Computed values

When BaIrPtS<sub>6</sub> (space group P312) is calculated with optB88-vdW, the density of states within about 0.2 eV of the Fermi energy is 0.953 states/eV per atom.
When Ba<sub>4</sub>SiGe<sub>3</sub> (space group Cm) is calculated with GGA-PBEsol, the density of states within about 0.2 eV of the Fermi energy is 0.354 states/eV per atom, the G<sub>VRH</sub> is 18.96 GPa, the Young's modulus E in the Hill approximation is 47.90 GPa, the ν<sub>H</sub> is 0.263, the polycrystalline P-wave velocity is 3.338 km/s and the S-wave velocity of the polycrystalline material is 1.892 km/s.
When ZrAgGe (space group P4/nmm) is calculated with LDA, the density of states within about 0.2 eV of the Fermi energy is 0.391 states/eV per atom.
We ran MS-PBEl on Ga<sub>4</sub>BN<sub>2</sub>As<sub>3</sub> (space group R3m) (same cell size and shape as Ga<sub>4</sub>BN<sub>2</sub>P<sub>3</sub>) and found that its density of states within about 0.2 eV of the Fermi energy is 0.130 states/eV per atom.
We ran r²SCAN on ZrAgZn (space group P-62m) (shear strain of +1.2% between the [0001] and [1-100] directions) and found that its density of states within about 0.2 eV of the Fermi energy is 0.756 states/eV per atom, its total energy per atom referenced to zero strain is 0.380 meV/atom and its shearing stress is 0.560 GPa.
When BaRhSeO<sub>6</sub> (space group P312) is calculated with optPBE-vdW (remark: doubtful: the average over energy may be far from the value at the Fermi level itself, and can even change the other way), the density of states within about 0.2 eV of the Fermi energy is 0.542 states/eV per atom.
We ran BEEF-vdW on MnCo<sub>3</sub> (space group P6<sub>3</sub>/mmc) (under biaxial strain of -2% in the (0001) plane) and found that its density of states within about 0.2 eV of the Fermi energy is 1.535 states/eV per atom, its spin polarization P close to the Fermi level is 48.15 % and its largest local spin magnetic moment μ<sub>spin</sub> is 1.396 Bohr magnetons. As measured, unstrained Co0.75Mn0.25 (alloy, Fm-3m) has an ordered moment of 0.6 μB (for Co, average moment).
When Sr<sub>2</sub>PdAuIn<sub>4</sub> (space group Amm2) is calculated with r2SCAN+rVV10, the density of states within about 0.2 eV of the Fermi energy is 0.387 states/eV per atom.
We ran MS1 on Mg<sub>3</sub>La<sub>3</sub>Pt<sub>2</sub>Pd (space group P-62m) (under biaxial strain of +0.5% in the (0001) plane) and found that its density of states within about 0.2 eV of the Fermi energy is 0.710 states/eV per atom, its total energy per atom referenced to zero strain is 0.296 meV/atom and its mean in-plane normal stress in the tension-positive convention is 0.388 GPa.
We ran r²SCAN on HfZr<sub>2</sub>Cu (space group P4/mmm) and found that its density of states within about 0.2 eV of the Fermi energy is 0.739 states/eV per atom, its G<sub>VRH</sub> is 48.29 GPa, its Young's modulus E in the Hill approximation is 126.5 GPa, its elastic stiffness constant C<sub>11</sub> is 182.6 GPa, its elastic stiffness constant C<sub>12</sub> is 57.52 GPa and its elastic stiffness constant C<sub>13</sub> is 91.96 GPa.
When W<sub>4</sub>Mo<sub>3</sub> (space group I4/mmm) (uniaxial strain ε = +2% along [110]) is calculated with LDA (VWN) (remark: doubtful), the density of states within about 0.2 eV of the Fermi energy is 0.515 states/eV per atom.
We ran r²SCAN on ruthenium monoboride (RuB) (space group P-6m2) (uniaxial strain ε = +1.6% along [11-20]) and found that its density of states within about 0.2 eV of the Fermi energy is 0.273 states/eV per atom, its average electron speed at the Fermi level is 6.807 10⁵ m/s, its total energy per atom referenced to zero strain is 3.573 meV/atom and its applied uniaxial stress (σ > 0 for tension) is 7.095 GPa.